First-principles data

With GGA-PBE, we obtain for Ba2SeS3 in P1 a formation enthalpy of -1.43 eV per atom.
Calculations on a Ga₂AlPAs₂(112̄0) slab in #156 (5.9 Å slab) with HSE06@PBE yield a computed minimum direct energy gap of 1.184 eV.
Calculations on a neutral titanium antisite on the zirconium site in ZrTi₃Si₄ in #6 (32 atoms per supercell, pure elements as reference) with SevenNet-0 (machine-learned potential) yield a defect formation enthalpy ΔH_f of 0.24 eV.
Calculations on RuCoSi₂ in #4 with GGA-PBE yield a net spin moment of 0.22 μB per atom.
With r²SCAN, we obtain for CaIn2Si2 in P4mm (remark: doubtful) an average DOS within approximately ±0.4 eV of the Fermi level of 0.153 states/eV per atom.
With GGA-PBEsol, we obtain for a RuIr₂Si₆(100) slab in #139 (7.9 Å slab) a computed electronic band gap of 0.00 eV.
Calculations on ZnCdS₂ in #8 with r²SCAN yield a formation enthalpy of -0.88 eV per atom.
With GGA-PBE, we obtain for a neutral Ga-on-Sc antisite (site 2 of 2) in Sc2InGaO6 in Cm (30-atom cell) a computed largest energy gap near the Fermi level of 2.652 eV and a computed gap between the highest occupied and lowest unoccupied levels of 2.652 eV.
With vdW-DF-cx, we obtain for a neutral vacancy on the silicon sublattice (site 3 of 5) in Co₄NiSi₁₀ in #12 (45 atoms per supercell, pure elements as reference) (remark: doubtful: it includes the strain energy of another functional's geometry) a defect formation enthalpy ΔH_f of 2.44 eV.
Calculations on In₃GaSb₂N₂ in #6 with BLYP (remark: doubtful: it includes the strain energy of another functional's geometry) yield an energy of mixing ΔE_mix (reference states: In₃GaN₄ and In₃GaSb₄, both in space group Pm) of 221.1 meV/atom.
Calculations on IrPtAg₂ in #25 with revPBE yield a DOS spin polarization near E_F of -4.82 % and a highest spin moment of any atom of 0.190 μ_B.
Calculations on Na₃Ta₂SbO₉ in #164 with DFT-LDA yield a formation enthalpy of -2.62 eV per atom.
Calculations on a 2D sheet of BiSbSe₃ in #12 (layer count 2) with HSE yield an ionization energy of 5.73 eV.
With PET-MAD-S 1.6 (machine-learned potential), we obtain for the (001) surface of rock-salt TiN in Fm-3m (4.2 Å film) a surface energy of 1.52 J m⁻².
Calculations on a MoGeSi(001) slab in #63 (7.0 Å slab) with optB88-vdW yield an average DOS within approximately ±0.2 eV of the Fermi level of 0.702 states/eV per atom.
With GGA-PBEsol, we obtain for the (101) surface of Bi2O2Te in I4/mmm (7.6 Å film) an E_vac − E_CBM of 3.19 eV.
With DFT-LDA, we obtain for a 2D sheet of PtSTe in #186 (layer count 5) (remark: doubtful) an electron work function of 4.51 eV.
With MS2, we obtain for TiSiO₄ in #150 (remark: doubtful: it includes the strain energy of another functional's geometry) a formation enthalpy of -2.98 eV per atom.
With GGA-PBEsol, we obtain for Ta2Ga3 in P4/m (remark: without LO-TO splitting) a highest phonon wavenumber at q = 0 (without LO–TO splitting) of 243 cm^-1.
With GGA-PBE, we obtain for a Cd₄SeTe₃(010) slab in #8 (11.5 Å slab) an E_vac − E_CBM of 4.13 eV.
Experiment gives KCl (Fm-3m) a mean surface energy of 0.11 J/m² (298 K). With PBE+D4, we obtain for a CsCl-type KCl(110) slab (8.1 Å slab) (remark: doubtful: it includes the strain energy of another functional's geometry) a surface energy of 0.25 J m⁻².
Calculations on Sn₃Ge in #115 with PET-MAD-S 1.6 (machine-learned potential) yield an enthalpy of mixing ΔH_mix with respect to pure Fd3̄m germanium and Fd3̄m tin of 33.76 meV/atom.
Calculations on a neutral vacancy on the oxygen sublattice (site 2 of 4) in KLaFeTaO₆ in #99 (simulation box of 30 atoms) with HSE (remark: not the ground state) yield a net spin magnetization integrated over the cell of 11.04 μ_B and a highest spin moment of any atom of 3.378 μ_B.
In experiments on SbSeI (Pnma), the band gap is 1.7 eV (powder, diffuse reflectance). With PBE+D4, we obtain for SbSeI in Pnma a computed largest energy gap near the Fermi level of 1.295 eV and a computed gap between the highest occupied and lowest unoccupied levels of 1.295 eV.
With GGA-PBEsol, we obtain for a B2 MgLi(110) slab (9.7 Å slab) an electron work function of 3.57 eV.
Experiment gives ZrN (Fm-3m) a work function of 3.9 eV. Calculations on a rock-salt ZrN(001) slab (9.1 Å slab) with r2SCAN+SOC yield an electron work function of 1.92 eV.
With GGA-PBE, we obtain for a 2D sheet of Bi₂Sb₂SeSTe₄ (remark: doubtful: it includes the strain energy of another functional's geometry) an enthalpy of mixing from the two-dimensional end members BiSbSeTe₂ and BiSbSTe₂ of the same structure type of -0.370 meV/atom.
Calculations on a MgZnO₂(010) slab in #12 (6.0 Å slab) with RPBE yield an ionization energy of 4.35 eV.
With RPBE, we obtain for a neutral O vacancy (site 6 of 8) in NaV3O8 in P21/m (48-atom cell, from the pure elements) (remark: doubtful: it includes the strain energy of another functional's geometry) a defect formation enthalpy ΔH_f of 2.92 eV.
Calculations on bismuth replacing tellurium (next to 4 Cd and 2 Mn) in CdMnTe₂ in #65 (1/16 substitution) with GGA-PBE yield a unit-cell edge length a of 8.406 Å, a b lattice parameter of 12.06 Å, a cell length c of 4.215 Å, an average bond length at the dopant site (6 nearest neighbors) of 3.033 Å and a relative change in mean atomic volume of 0.328 %.
Calculations on a TlAlPAs(112̄0) slab in #156 (10.3 Å slab) with optB86b-vdW yield an ionization energy of 5.08 eV.
Calculations on a neutral molybdenum antisite on the tungsten site (site 2 of 2) in NbW₂MoS₈ in #25 (simulation box of 24 atoms) with PBE+D3(BJ) yield an avg. 1NN radial relaxation around the defect (+ outward, − inward) of -0.001 Å and a maximum atomic displacement in the host lattice of 0.006 Å.